- HfSnO4 in Cmmm, +1.6% (010) biaxial strain: PET-OMat-S (machine-learned potential) cell volume per atom 13 Å3/atom
- rock salt lithium bromide: r2SCAN cell volume per atom 21 Å3/atom; vs expt.: volume 20.81 Å³/atom (diffraction)
- AlBAs2 in I212121, -3% uniaxial strain parallel to [001]: PBEsol cell volume per atom 18 Å3/atom
- Cu2BiS3 in P21/c, -0.75% uniaxial strain parallel to [100]: PET-OMat-S (machine-learned potential) cell volume per atom 22 Å3/atom
- NbMoTi2Si4 in Pmm2: r2SCAN cell volume per atom 15 Å3/atom
- platinum monosulfide in P42/m: PBEsol cell volume per atom 17 Å3/atom; vs expt.: PtS (P42/mmc): volume 18.36 Å³/atom (diffraction)
- SrGeTeS6 in P-31c: PBE cell volume per atom 26 Å3/atom
- bismuth antimonate in Cmmm, +0.8% uniaxial strain parallel to [001]: PBE cell volume per atom 15 Å3/atom; vs expt.: unstrained BiSbO4 (C2/c): volume 12.86 Å³/atom (293 K, diffraction)
- VMoCrNi9 in R3m: PBE cell volume per atom 11 Å3/atom
- NbTiN2 in P-6m2: PBEsol cell volume per atom 10 Å3/atom
- ZrSiO4 in P2: PBEsol cell volume per atom 17 Å3/atom; vs expt.: ZrSiO4 (I41/amd): volume 10.90 Å³/atom (diffraction)
- bixbyite indium sesquioxide in Ia-3: PBEsol cell volume per atom 13 Å3/atom; vs expt.: volume 12.94 Å³/atom (diffraction)
- Sn2Ge7Si3 in P3m1: PBE cell volume per atom 25 Å3/atom
- ordered Zr0.5Hf0.5O2 in C2/m: PBEsol cell volume per atom 14 Å3/atom
- TiTaO4 in I-4m2: CHGNet 0.3.0 (machine-learned potential) cell volume per atom 13 Å3/atom
- ordered ZnS0.5Se0.5 in R3m: PBEsol cell volume per atom 21 Å3/atom
- ordered Sc0.5Al0.5N in R-3m: r2SCAN cell volume per atom 10 Å3/atom
- CoPtPd2Si4 in Pm: PET-OMat-S (machine-learned potential) cell volume per atom 14 Å3/atom
- titanium monosilicide in Cmmm, +3% (010) biaxial strain: RPBE cell volume per atom 15 Å3/atom
- Nb3Ta3PtAl in R3, +0.75% (0001) biaxial strain: r2SCAN cell volume per atom 17 Å3/atom
- Zr3GeO8 in I-42m, -0.8% (001) biaxial strain: PBE cell volume per atom 11 Å3/atom; vs expt.: unstrained Zr3GeO8 (I-42m): volume 10.91 Å³/atom (diffraction)
- AlB3N4 in Amm2, at 1 GPa: GFN1-xTB (tight binding) (remark: doubtful: it relaxed to a cell whose proportions differ from the given one's by over 8%) cell volume per atom 11 Å3/atom
- ScAg3C in Pm-3m: MACE-MPA-0 (machine-learned potential) cell volume per atom 17 Å3/atom
- Mg4TeO7 in F-43m: PET-OMat-S (machine-learned potential) cell volume per atom 14 Å3/atom